crystal & symmetry & system & expt. & functional & remark & result \\
\hline
Mo$_{2}$Ti$_{2}$C$_{3}$Si & P6$_{3}$/mmc & -2.4% biaxial strain in the (0001) plane & - & PBE & - & lattice constant a 3.001 Å; lattice constant c 23.25 Å; density 6.442 g/cm³; mean distance to the nearest neighbour 2.181 Å; shortest distance from Ti to its first shell of neighbours 2.064 Å; longest distance from Ti to its first shell of neighbours 2.064 Å \\
Zn$_{5}$Gd$_{4}$Ge$_{6}$ & Cmc2$_{1}$ & - & a = 4.249, b = 18.663, c = 15.423 Å (on the paper's own axes) & PBE+U & - & lattice constant a 4.281 Å; lattice constant b 18.76 Å; lattice constant c 15.49 Å \\
Mo$_{3}$WTe$_{8}$ & Imm2 & +3.6% uniaxial strain along [001] & - & rev-vdW-DF2 & - & lattice constant a 3.511 Å; lattice constant b 27.93 Å; lattice constant c 6.343 Å; density 7.971 g/cm³; mean distance to the nearest neighbour 2.734 Å; shortest distance from W to its first shell of neighbours 2.737 Å \\
scheelite HfGeO$_{4}$ & - & -3% biaxial strain in the (001) plane & unstrained HfGeO4 (scheelite, I41/a): a = 4.85, c = 10.5 Å & PBEsol & - & lattice constant a 4.697 Å; lattice constant c 10.72 Å; density 8.850 g/cm³; mean distance to the nearest neighbour 1.809 Å; shortest distance from Ge to its first shell of neighbours 1.757 Å; longest distance from Ge to its first shell of neighbours 1.757 Å \\
HgZnS2 & P3m1 & at 1 GPa & - & r2SCAN & - & lattice constant a 3.947 Å; lattice constant c 19.81 Å; density 6.151 g/cm³; mean distance to the nearest neighbour 2.385 Å; shortest distance from Zn to its first shell of neighbours 2.304 Å; longest distance from Zn to its first shell of neighbours 2.387 Å \\
Cd$_{4}$MgSSe$_{4}$ & Imm2 & - & - & PBEsol & - & lattice constant a 4.257 Å; lattice constant b 4.260 Å; lattice constant c 29.81 Å; density 5.048 g/cm³; mean distance to the nearest neighbour 2.584 Å \\
AuCoSi$_{2}$ & Pmn2$_{1}$ & - & - & PBE & - & lattice constant a 3.511 Å; lattice constant b 5.483 Å; lattice constant c 5.945 Å; density 9.057 g/cm³; mean distance to the nearest neighbour 2.355 Å \\
AuCu3-type In$_{3}$Y & Pm$\bar{3}$m & - & a = 4.592 Å (experimental value quoted from Havinga et al. 1970) & PBEsol & - & lattice constant a 4.566 Å; density 7.558 g/cm³; mean distance to the nearest neighbour 3.229 Å \\
CrAuAgO$_{3}$ & C2/c & - & - & PBE+U & - & lattice constant a 17.41 Å; lattice constant b 7.204 Å; lattice constant c 5.226 Å; β of the conventional cell 102.8 ° \\
Hg2CuTi-type AlCoCr$_{2}$ & - & - & a = 5.784 Å (room-temperature XRD) & PBE & doubtful & lattice constant a 5.728 Å; density 6.710 g/cm³; mean distance to the nearest neighbour 2.481 Å \\
Cu$_{2}$O & Pn$\bar{3}$m & +1.5% uniaxial strain along [111] & unstrained Cu2O (Pn-3m): a = 4.269 Å (diffraction); unstrained Cu2O (cubic, Pn-3m): density 6 g/cm³ (298 K) & PBEsol & - & lattice constant a 4.249 Å; density 6.197 g/cm³; mean distance to the nearest neighbour 1.840 Å; shortest distance from O to its first shell of neighbours 1.840 Å; longest distance from O to its first shell of neighbours 1.841 Å; mean transverse strain -0.749 % \\
Co3Ni3Sn4TeS3 & Cm & -1.6% uniaxial strain along [010] & - & PBEsol & - & lattice constant a 9.540 Å; lattice constant b 5.278 Å; lattice constant c 9.356 Å; density 7.853 g/cm³; mean distance to the nearest neighbour 2.312 Å; shortest distance from Sn to its first shell of neighbours 2.631 Å \\
β-V$_{2}$Zn$_{2}$O$_{7}$ & - & at 6 GPa & - & PBE & - & lattice constant a 6.442 Å; lattice constant b 8.448 Å; lattice constant c 4.975 Å; density 4.351 g/cm³; mean distance to the nearest neighbour 1.770 Å; shortest distance from O to its first shell of neighbours 1.704 Å \\
WS$_{2}$ & P6$_{3}$/mmc & +3% biaxial strain in the (0001) plane & unstrained WS2 (2H, P63/mmc): a = 3.153, c = 12.323 Å; unstrained WS2 (hexagonal, P63/mmc): density 7.5 g/cm³ (298 K) & PBE+D3(BJ) & - & lattice constant a 3.248 Å; lattice constant c 12.02 Å; density 7.499 g/cm³; mean distance to the nearest neighbour 2.428 Å; shortest distance from W to its first shell of neighbours 2.428 Å; longest distance from W to its first shell of neighbours 2.428 Å \\
Mo$_{2}$W & Fmmm & +1.5% uniaxial strain along [001] & - & PBEsol & - & lattice constant a 3.126 Å; lattice constant b 4.415 Å; lattice constant c 13.50 Å; density 13.40 g/cm³; mean distance to the nearest neighbour 2.705 Å; shortest distance from Mo to its first shell of neighbours 2.705 Å \\
NbTaSe$_{3}$ & P2$_{1}$/m & at 2 GPa & - & PBE & - & lattice constant a 6.574 Å; lattice constant b 3.405 Å; lattice constant c 9.181 Å; density 8.497 g/cm³; mean distance to the nearest neighbour 2.576 Å; shortest distance from Se to its first shell of neighbours 2.527 Å \\
GaInZn$_{2}$O$_{5}$ & P6$_{3}$/mmc & - & a = 3.291, c = 22.485 Å (single crystal, single-crystal XRD) & PBE & - & lattice constant a 3.351 Å; lattice constant c 22.71 Å; density 5.944 g/cm³; mean distance to the nearest neighbour 2.003 Å; shortest distance from Zn to its first shell of neighbours 1.988 Å; longest distance from Zn to its first shell of neighbours 2.027 Å \\
FeAgNaO$_{2}$ & Cmc2$_{1}$ & - & - & PBE+U & - & lattice constant a 2.983 Å; lattice constant b 10.90 Å; lattice constant c 8.451 Å \\
SnZnCu$_{2}$S$_{4}$ & I$\bar{4}$2m & +0.75% biaxial strain in the (110) plane & unstrained SnZnCu2S4 (kesterite, I-42m): a = 5.427, c = 10.848 Å (powder, X-ray diffraction), density 4.567 g/cm³ (powder, X-ray density, X-ray diffraction) & PBEsol & - & lattice constant a 5.378 Å; lattice constant c 10.85 Å; density 4.652 g/cm³; mean distance to the nearest neighbour 2.307 Å; shortest distance from Zn to its first shell of neighbours 2.339 Å; longest distance from Zn to its first shell of neighbours 2.346 Å \\
1T-TiSe$_{2}$ & - & - & a = 3.548, c = 5.988 Å (trigonal C6, 298 K), density 5.26 g/cm³ (hexagonal) & rev-vdW-DF2 & - & lattice constant a 3.520 Å; lattice constant c 5.981 Å; density 5.324 g/cm³; mean distance to the nearest neighbour 2.555 Å; shortest distance from Se to its first shell of neighbours 2.555 Å; longest distance from Se to its first shell of neighbours 2.555 Å \\
CsCl-type CoSi & Pm-3m & - & CoSi (cubic, P213): density 6.65 g/cm³ & PBE & - & lattice constant a 2.784 Å; density 6.694 g/cm³; mean distance to the nearest neighbour 2.411 Å; shortest distance from Si to its first shell of neighbours 2.411 Å; longest distance from Si to its first shell of neighbours 2.411 Å \\
Co$_{6}$NbTa & P4/mmm & -0.8% biaxial strain in the (001) plane & - & PBEsol & - & lattice constant a 5.041 Å; lattice constant c 3.622 Å; density 11.32 g/cm³; mean distance to the nearest neighbour 2.518 Å; shortest distance from Nb to its first shell of neighbours 2.521 Å; longest distance from Nb to its first shell of neighbours 2.538 Å \\
TiMo2Si2C5 & R3m & +4.5% uniaxial strain along [1-100] & - & PBE & - & lattice constant a 3.276 Å; lattice constant c 40.40 Å; density 4.862 g/cm³; mean distance to the nearest neighbour 1.952 Å; shortest distance from Ti to its first shell of neighbours 1.990 Å; longest distance from Ti to its first shell of neighbours 2.116 Å \\
PtVTe$_{4}$ & C2/m & -0.75% uniaxial strain along [001] & - & PBE+D3(BJ) & - & lattice constant a 13.09 Å; lattice constant b 3.821 Å; lattice constant c 6.813 Å; density 8.541 g/cm³; mean distance to the nearest neighbour 2.692 Å; shortest distance from Te to its first shell of neighbours 2.688 Å \\
HgCdAsCl & P3m1 & at 1.5 GPa & - & PBE & - & lattice constant a 4.484 Å; lattice constant c 6.943 Å; density 5.815 g/cm³; mean distance to the nearest neighbour 2.611 Å; shortest distance from Hg to its first shell of neighbours 2.523 Å; longest distance from Hg to its first shell of neighbours 2.523 Å \\
Tl4MnF7 & I-4m2 & - & - & PBE+U & - & lattice constant a 7.675 Å; lattice constant c 10.35 Å \\
chalcopyrite MgSiN2 & I-42d & +0.5% uniaxial strain along [001] & unstrained MgSiN2 (Pna21): density 3.12 g/cm³ (X-ray density, X-ray powder diffraction) & PBEsol & - & lattice constant a 4.600 Å; lattice constant c 8.031 Å; density 3.143 g/cm³; mean distance to the nearest neighbour 1.839 Å; shortest distance from Mg to its first shell of neighbours 2.097 Å; longest distance from Mg to its first shell of neighbours 2.097 Å \\
MnCoGeSi & P21 & +2% biaxial strain in the (001) plane & - & PBEsol & - & lattice constant a 4.628 Å; density 7.470 g/cm³ \\
VLaSb$_{3}$ & Pbcm & - & - & PBE & - & lattice constant a 13.51 Å; lattice constant b 6.311 Å; lattice constant c 6.093 Å \\
Ni$_{3}$Pt$_{2}$Co$_{3}$ & Pm & - & - & PBEsol & - & lattice constant a 4.500 Å; lattice constant b 2.581 Å; lattice constant c 8.310 Å; density 12.98 g/cm³; mean distance to the nearest neighbour 2.461 Å; β of the conventional cell 100.1 ° \\
AlGaNSb & R3m & at 4 GPa & - & PBEsol & - & lattice constant a 3.093 Å; lattice constant c 24.49 Å; density 5.707 g/cm³; mean distance to the nearest neighbour 2.096 Å \\
Ti$_{2}$ZrN$_{3}$ & C2/m & +1.2% biaxial strain in the (010) plane & - & r2SCAN & - & lattice constant a 13.67 Å; lattice constant b 3.066 Å; lattice constant c 6.255 Å; density 5.963 g/cm³; mean distance to the nearest neighbour 2.144 Å; shortest distance from N to its first shell of neighbours 2.120 Å \\